Calculated properties

compound, space group, theory, remark, result, experiment
hcp yttrium, -, revTPSS, -, spin moment at the Y site 0.00 μB, -
Tl2O, R-3m, RPBE, it relaxed far from the starting structure, cell length a 3.716 angstrom; c lattice constant 53.372 angstrom, "a = 3.516, c = 37.84 Å (anti-CdI2 polytype, rhombohedral)"
TlSe-type thallium indium diselenide, -, LAK, -, formation energy -0.7 eV/atom, -
WAl4, Cm, HSE06+D3, -, cell length a 5.171 angstrom; lattice parameter b 17.471 angstrom; c lattice constant 5.131 angstrom; beta 99.68 °, -
alpha-ThSi2-type lanthanum disilicide, -, rev-vdW-DF2, -, formation energy -0.7 eV/atom, formation enthalpy -44.4 kcal/mol (298 K)
shandite-type Co3Sn2S2, -, r²SCAN+rVV10, -, average volume per atom 15 A^3/atom, volume 15.54 Å³/atom (diffraction)
spinel iron chromite, -, RPBE, -, elastic stiffness c33 226 GPa; elastic stiffness c44 82.8 GPa; elastic stiffness c66 82.8 GPa, "C44 117 GPa (chromite, spinel, single crystal, 298 K)"
perovskite lanthanum indate, -, B3LYP, -, formation energy -2.7 eV/atom, -
D03 Fe3Ga, Fm-3m, AM05, -, average volume per atom 11 A^3/atom, Fe3Ga (Pm-3m): volume 12.45 Å³/atom (diffraction)
rock-salt strontium oxide, Fm-3m, r²SCAN+D4, -, bulk elastic modulus 95 GPa, bulk modulus 86.7 GPa (rocksalt)
chalcopyrite-type zinc silicon phosphide, -, r²SCAN+D4, -, ε(0) 11, static permittivity 11.52 (average over crystal directions)
tolbachite (copper(II) chloride), -, BLYP, it relaxed far from the starting structure; in its own antiferromagnetic order, magnetic moment 0.0 μ_B/atom, -